DFT results

At the HSE06 level, CsAsCl₆ (No. 166) shows an enthalpy of formation of -0.93 eV per atom.
At the rMS-RPBEl level, ordered CdS₀.₂₅Te₀.₇₅ (No. 160) shows an enthalpy of formation of -0.45 eV per atom.
At the LDA level, Ca2PI (P3m1) shows a volume of 30.6 Å^3/atom. Experimentally, Ca2PI (R-3m) has a volume of 29.75 Å³/atom (diffraction).
According to r2SCAN, SnCd2HgS4 (I-42m) has a volume of 27.6 Å^3/atom.
According to PBEsol, Rb2Li2ZrSe4 (C222) has a lowest optical-branch frequency at the BZ center (negative for an imaginary mode) of 28.65 cm⁻¹.
According to r2SCAN, Zn₄Ag₄ScYSr₂ (No. 12) has a volume of 22.8 Å^3/atom.
At the SG4 level, Li₂IrCd (No. 139) shows an enthalpy of formation of 0.01 eV per atom.
According to PBEsol, GaAlPt₂Rh (No. 65) has an electronic density of states near the Fermi level (within about 0.2 eV) of 0.243 states/eV per atom.
At the SOGGA11-X level, Mn₂GeI₆ (No. 162) shows a magnetic moment per atom of 1.11 μB/atom.
According to r²SCAN+SOC, a sheet of titanium disulfide has an electron affinity of 5.75 eV.
At the r²SCAN+D3(BJ)-ATM level, GaZnAgSe₃ (No. 8) ([010] axis strained uniaxially by +1%) shows a volume of 24.0 Å^3/atom.
At the rev-vdW-DF2 level, ordered Ga₀.₇₅Al₀.₂₅Te₀.₂₅Se₀.₇₅ (No. 156) shows a calculated E_g^dir of 0.402 eV.
According to PBEsol+D3, Sb2SSeTe (C2/m) (-3% biaxial strain in the (100) plane) has a volume of 25.9 Å^3/atom.
At the CHGNet 0.3.0 (machine-learned potential) level, YCaB₂S₆ (No. 148) shows a volume of 22.9 Å^3/atom.
According to PBEsol, Cu₂GeP₂ (No. 122) has a volume of 16.1 Å^3/atom.
According to HSE06+D3(BJ), antimony pentachloride (No. 14) has an electron effective mass m* of 1.06 m_0.
According to r2SCAN, AgAuLa₂Si₂ (No. 187) has an enthalpy of formation of -0.79 eV per atom.
At the PBEsol level, Cu₂ZnO₃ (No. 65) shows an enthalpy of formation of -0.62 eV per atom.
At the r2SCAN level, ZnAg₃YLa (No. 8) (biaxially strained by -2% in the (100) plane) shows a largest Zn–ligand distance in the first coordination shell of 2.792 Å and a strain perpendicular to the (100) plane of 2.398 %.
At the r2SCAN level, MnPb4 (Fmmm) (-1% biaxial strain in the (001) plane) (remark: not the ground state) shows a largest local magnetic moment (spin contribution) of 3.919 μB, a strain energy of 2.204 meV atom⁻¹ and a mean in-plane stress (negative in compression) of -0.946 GPa.
According to r2SCAN, Cr₂VTi₃N₂ (No. 164) (remark: doubtful) has an electronic density of states near the Fermi level (within about 0.4 eV) of 0.680 states/eV per atom, a degree of spin polarisation around E_F of 13.59 % and a largest local magnetic moment (spin contribution) of 3.185 μB.
According to r²SCAN0, BeZn3TeS3 (Ima2) has a strong-absorption edge at α = 10 × 10⁴ cm⁻¹ of 5.021 eV, a R at 589 nm of 16.23 %, a refractive index at a wavelength of 589 nm of 2.349, an optical extinction coefficient at a wavelength of 589 nm of 0.000, a refractive index at a wavelength of 193 nm of 3.357 and an optical extinction coefficient at a wavelength of 193 nm of 1.040.
According to MACE-MPA-0 (machine-learned potential), Rh₂B₃ (No. 194) (remark: doubtful: it relaxed to a cell whose proportions differ from the given one's by over 8%) has a second-order elastic constant C44 of 108.6 GPa, a Voigt-Reuss-Hill Poisson ratio ν_VRH of 0.325, a polycrystalline P-wave velocity of 6.606 km s⁻¹, a v_t (polycrystal) of 3.367 km s⁻¹ and a Debye temperature from elastic constants of 526.9 K.
According to WC, Au₂Ni (No. 12) (at a pressure of 16 GPa) has an electronic density of states near the Fermi level (within about 0.2 eV) of 0.773 states/eV per atom, a degree of spin polarisation around E_F of -33.52 % and a largest local magnetic moment (spin contribution) of 0.248 μB.